DFT results

crystal & symmetry & system & functional & result & measured \\
\hline
WMo$_{3}$O$_{8}$ & R$\bar{3}$ & - & DFT (PBEsol) & total magnetic moment per atom 0.6 μ_B/atom & - \\
Fe$_{4}$Co$_{3}$Pd & Im$\bar{3}$m & - & DFT-LDA & lowest optical-branch frequency at the BZ center (negative for an imaginary mode) -117.1 cm^-1 & - \\
Ba$_{2}$SnO$_{4}$ & Pnma & - & r2SCAN meta-GGA & directionally averaged hole effective mass (harmonic mean) 1.410 m_0 & - \\
Li$_{2}$TaSbO$_{6}$ & R3 & - & DFT (PBEsol) & elastic constant C$_{13}$ 98.06 GPa; elastic constant C$_{33}$ 289.6 GPa; elastic constant C$_{44}$ 124.0 GPa; ν$_{H}$ 0.206; aggregate compressional wave velocity V$_{P}$ 6.567 km s⁻¹; S-wave velocity of the polycrystalline material 3.995 km s⁻¹ & - \\
La$_{2}$ScAlO$_{6}$ & I4/m & - & DFT (PBEsol) & m$_{e}$* 0.67 m_0 & - \\
alpha-LiGaO$_{2}$ & - & - & DFT (PBEsol) & unit-cell edge length a 2.916 Å; c-axis length 14.43 Å; ρ 5.094 g cm⁻³; mean NN distance 2.038 Å; shortest O nearest-neighbour distance 2.004 Å; longest O–X distance (X = first-shell neighbor) 2.138 Å & a = 2.911, c = 14.466 Å (powder); LiGaO2 (orthorhombic, point group mm2, Pna21): density = 4.187 g/cm³ (single crystal) \\
GaAl$_{2}$P$_{2}$As & Cm & biaxially strained by +2% in the (001) plane & SevenNet-0 (machine-learned potential) & mean atomic volume 22 Å3/atom & - \\
bcc Fe & Im$\bar{3}$m & - & DFT (PBE) & bulk elastic modulus 193 GPa & bulk modulus = 160 GPa (approximate value) \\
cubic V$_{3}$Si & - & biaxially strained by +1.5% in the (001) plane & r2SCAN meta-GGA & strain energy 2.906 meV/atom; mean in-plane stress (negative in compression) 3.771 GPa & - \\
hexagonal LaCl$_{3}$ & - & biaxially strained by -1.6% in the (0001) plane & DFT (PBE) & static dielectric constant κ 10 & unstrained LaCl3 (hexagonal, P63/m): static permittivity = 8.02 (single crystal, in the basal plane, 82 K, IR reststrahlen reflection fit) \\
CdZn5Se6 & P3m1 & - & DFT (PBE) & ρ 5.148 g cm⁻³; mean NN distance 2.498 Å; unit-cell edge length a 4.095 Å; c-axis length 20.28 Å; ⟨d$_{NN}$⟩ (Se site, 4-fold coordination) 2.519 Å & - \\
alpha-Hg$_{2}$MoO$_{4}$ & - & ε_[001] = +0.8%, uniaxial & r²SCAN+rVV10 & m$_{e}$* 0.59 m_0 & - \\